Calculated properties

- Ni in Fm-3m, -1.5% equibiaxial strain in (001): MEAM (force field) volume 11 Å³ per atom [measured: unstrained Ni (Fm-3m): volume = 10.94 Å³/atom (diffraction)]
- PtSi in P213: DFT (PBEsol) lattice constant a 4.899 Å, density 12.61 g/cm³, mean distance to the nearest neighbour 2.446 Å, shortest distance from Pt to another atom 2.446 Å [measured: PtSi (orthorhombic, Pnma): density = 12.4 g/cm³ (298 K)]
- TaRuCoAl in P4mm, +1.5% equibiaxial strain in (001): DFT (r2SCAN) volume 14 Å³ per atom
- Pt2SbAs in P-6m2, +2% equibiaxial strain in (0001): DFT (PBEsol) mean Fermi velocity 7.340 10⁵ m/s, energy relative to the unstrained cell 11.15 meV/atom, mean in-plane stress, positive in tension 4.582 GPa
- ZnIn6GeN8 in P3m1: hybrid DFT (HSE06) calculated smallest direct gap 0.582 eV
- In6WO12 in R-3, +1.5% equibiaxial strain in (0001): DFT (PBEsol) calculated smallest direct gap 2.097 eV
- SiGe in Pmm2: DFT (PBE) lattice constant a 3.961 Å, lattice constant b 3.964 Å, lattice constant c 11.17 Å, density 3.813 g/cm³, mean distance to the nearest neighbour 2.413 Å
- YInAlN3 in P-3m1, P-3m1 order with 33% unlike pairs: DFT (PBE) hole mass (harmonic mean over directions) 0.651 m_e, shear modulus (Hill average) 82.28 GPa, Young's modulus (Hill average) 213.6 GPa, highest zone-centre vibration of the computed cell 637.4 cm⁻¹, energy relative to the P3m1 order 2.540 meV/atom, Poisson's ratio (Hill average) 0.298